First-principles data

NaLiTaNbO<sub>6</sub> (R3), ε<sub>biax</sub> = -2.4% in the (0001) plane by PBE → E(ε) − E(0) 9.728 meV per atom, mean in-plane normal stress in the tension-positive convention -5.466 GPa
La2MnNiO6 (P21/c) by PBE+U → cell parameter a 5.538 Å, b lattice parameter 5.554 Å, unit cell dimension c 9.574 Å, β (conventional cell) 125.2 degrees; vs measured: a = 5.464, b = 5.512 Å (powder X-ray diffraction, on the paper's own axes)
Sc<sub>2</sub>InGaO<sub>6</sub> (R3), R3 ordering, 46% unlike pairs by PBE → cell parameter a 5.356 Å, unit cell dimension c 14.21 Å, ρ<sub>calc</sub> 5.227 g/cc, nearest-neighbor distance averaged over all atoms 2.039 Å
SnSi<sub>5</sub>C<sub>4</sub>Ge<sub>2</sub> (P3m1), uniaxial strain ∥ [1-100]: -0.5% by PET-OMat-S (machine-learned potential) → E(ε) − E(0) 0.193 meV per atom, longitudinal stress in uniaxial tension (+) or compression (−) -0.838 GPa
Ru<sub>4</sub>GeSi<sub>3</sub> (R3) by SevenNet-l3i5 (machine-learned potential) → elastic stiffness coefficient c<sub>44</sub> 47.98 GPa, Voigt-Reuss-Hill Poisson ratio ν<sub>VRH</sub> 0.328, v<sub>L</sub> (polycrystal) 4.922 km/s, transverse sound velocity v<sub>t</sub> of the polycrystalline aggregate 2.488 km/s, elastic-constant Debye temperature T<sub>D</sub> 347.0 K
W2MoSi6 (C2/m), -1% biaxial strain in the (010) plane by rev-vdW-DF2 → average DOS within approximately ±0.2 eV of the Fermi level 0.082 states/eV per atom
Rb<sub>6</sub>KMnAs<sub>4</sub> (Pmn2<sub>1</sub>) by PBE → magnetization M 0.17 μ_B/atom
CrW<sub>3</sub>C<sub>2</sub>N<sub>2</sub> (Fmm2) by PBE → mean atomic volume 9.8 Å³/atom
NaBaZrBiO<sub>6</sub> (P4/nmm), uniaxial strain ∥ [110]: -1.5% by PBE → mean atomic volume 14.7 Å³/atom
SnO2, sheet by PBEsol → IP 8.40 eV
PbSi<sub>5</sub>C<sub>3</sub>Ge<sub>3</sub> (P3m1) by PET-OMat-S (machine-learned potential) → K<sub>0</sub> 91 GPa
MoCo<sub>2</sub> (Fd-3m) by rev-vdW-DF2 (remark: doubtful: it includes the strain energy of another functional's geometry) → formation energy 0.00 eV atom⁻¹
cubic hafnium(IV) oxide (Fm-3m) by revPBE → formation energy -3.20 eV atom⁻¹; vs measured: HfO2 (phase not stated): formation enthalpy -273.6 kcal/mol (298.15 K, combustion calorimetry)
Ga<sub>2</sub>AsBi (P3m1) by MACE-MPA-0 (machine-learned potential) (remark: without LO-TO splitting) → highest phonon wavenumber at q = 0 (without LO–TO splitting) 215 cm⁻¹
TiNb2CN2 (I4mm), +1.6% uniaxial strain along [001] by PET-OMat-S (machine-learned potential) → mean atomic volume 10.9 Å³/atom
Al<sub>3</sub>P<sub>2</sub>As (P3m1) by LDA → elastic stiffness coefficient c<sub>13</sub> 45.27 GPa, elastic stiffness coefficient c<sub>33</sub> 163.0 GPa, elastic stiffness coefficient c<sub>44</sub> 39.44 GPa